First-principles data

ilmenite-type CaSnO$_{3}$ was studied in HSE06, where its computed widest gap in the density of states around E$_{F}$ equals 4.822 eV and its computed electronic gap between occupied and empty levels equals 4.822 eV. Experiment gives CaSnO3 (R-3) a band gap of 4.4 eV (powder, optical absorption).
A neutral V$_\text{Tl}$ center in TlIO$_{4}$ (I4$_{1}$/a) (24-atom host supercell) was studied in HSE06, where its computed widest gap in the density of states around E$_{F}$ equals 3.143 eV and its computed electronic gap between occupied and empty levels equals 0.000 eV.
Within HSE06, a Mn$_\text{Cd}$ center in chalcopyrite CdSnP$_{2}$ (I-42d) (on 1 of 8 sublattice sites) is found to have a computed widest gap in the density of states around E$_{F}$ of 1.147 eV, a computed electronic gap between occupied and empty levels of 1.147 eV, a total spin moment per cell of 5 Bohr magnetons and a maximum spin magnetic moment on a single atom of 4.387 Bohr magnetons. Measurements on undoped CdSnP2 (I-42d) find a band gap of 1.17 eV.
Within HSE06, a B$_\text{C}$ center (site 3 of 3) in KHgC$_{3}$N$_{3}$S$_{3}$ (P2$_{1}$/m) (on 1 of 12 sublattice sites) is found to have a computed widest gap in the density of states around E$_{F}$ of 1.638 eV, a computed electronic gap between occupied and empty levels of 1.533 eV, a total spin moment per cell of 1 Bohr magnetons and a maximum spin magnetic moment on a single atom of 0.367 Bohr magnetons.
An As$_\text{Se}$ center in kesterite Ag$_{2}$ZnGeSe$_{4}$ (on 1 of 16 sublattice sites) was studied in HSE06, where its computed widest gap in the density of states around E$_{F}$ equals 0.727 eV, its computed electronic gap between occupied and empty levels equals 0.727 eV, its total spin moment per cell equals 1 Bohr magnetons and its maximum spin magnetic moment on a single atom equals 0.315 Bohr magnetons.
Within r2SCAN, a neutral V$_\text{Mg}$ center (site 2 of 4) in Mg$_{4}$Sn$_{3}$Ge$_{3}$O$_{16}$ (P3m1) (26-atom host supercell) is found to have a computed widest gap in the density of states around E$_{F}$ of 2.486 eV and a computed electronic gap between occupied and empty levels of 0.000 eV.
cubic MgO$_{2}$ was studied in DD-RSH-CAM, where its computed widest gap in the density of states around E$_{F}$ equals 9.514 eV and its computed electronic gap between occupied and empty levels equals 9.514 eV. When MgO2 (Pa-3) is measured, the optical gap is 4.41 eV (nanostructure, UV-Vis absorption).
P substituting for S (4-fold site) in MgMnBi2S4Br2 (C2/m) (1 in 12) was studied in r²SCAN+rVV10 (remark: not the ground state), where its computed widest gap in the density of states around E$_{F}$ equals 0.857 eV and its computed electronic gap between occupied and empty levels equals 0.000 eV.